First-principles data

[MACE-MPA-0 (machine-learned potential)] CdBeSeTe (space group Pmm2, No. 25): mean atomic volume = 25.9 Å3/atom
[MACE-MPA-0 (machine-learned potential)] BaAg2SnS4 (space group I222): mean atomic volume = 26.0 Å3/atom [experiment: volume 24.78 Å³/atom (diffraction)]
[PBEsol] AlAg8 (space group I4/mmm, No. 139), +3% isotropic strain within the (110) plane: mean atomic volume = 16.7 Å3/atom
[r2SCAN] InSc4B2S (space group P-6m2, No. 187): mean atomic volume = 18.2 Å3/atom
[LDA] Pb5S4Te (space group R-3m, No. 166): mean atomic volume = 26.4 Å3/atom
[LDA] VSTe (space group P-6m2, No. 187) (remark: doubtful): mean atomic volume = 19.3 Å3/atom
[PBEsol] AlAgS2 (space group P3m1, No. 156): mean atomic volume = 17.9 Å3/atom [experiment: volume 18.14 Å³/atom (diffraction)]
[optB88-vdW] CoIrSi2 (space group Pmn21, No. 31): mean atomic volume = 13.3 Å3/atom